crystal, space group, measured, theory, K_0 [GPa]
MgPd₆Sn, No. 123, -, r²SCAN, 155
SrCoRuO5, P21/c, -, r2SCAN+U, 101
Bi16Sc15TaO48, R3, -, r²SCAN, 89
Ga16MoSi15O48, P312, -, r²SCAN, 154
ZrAgZn, No. 194, -, r²SCAN, 111
Tb₆AuSb₅, No. 12, -, r²SCAN, 66
Mg₁₅Si, No. 187, -, r²SCAN, 42
Cd₄Te₆O₁₃Cl₆, No. 2, -, r2SCAN+rVV10, 39
LiLaBi, P63/mmc, -, r2SCAN+rVV10, 51
ScReAl, No. 74, -, r²SCAN, 158
CrP2O7, P21, -, r2SCAN+U, 70
FeTi₂O₂(PO₄)₂, No. 14, -, r2SCAN+U, 100
V2C, Pbcn, -, LDA, 276
Mn₉Co₇, No. 221, -, r²SCAN, 172
Sr3Sn2O7, Cmc21, -, r²SCAN, 137
GeNb₂Te₄, No. 14, -, r2SCAN+rVV10, 39
nickel monosilicide, No. 59, "bulk modulus 162 GPa (powder, 300 K, diamond anvil cell XRD to 44 GPa)", r²SCAN, 186
Hf₃InN, No. 63, -, r2SCAN+rVV10, 154
SmSI-type hafnium chloronitride, -, -, r2SCAN+rVV10, 59
Ta₂Ni₃Ru₃, No. 47, -, r²SCAN, 268
Cs3Sb2Br9, P-3m1, "bulk modulus 13.1 GPa (trigonal layered halide perovskite, powder, high-pressure synchrotron XRD)", r2SCAN+rVV10, 16
AgVTeO₆, No. 163, -, r²SCAN, 86
Hf5N4, I4/m, -, r²SCAN, 242
ThSc₂Mg, No. 123, -, r²SCAN, 50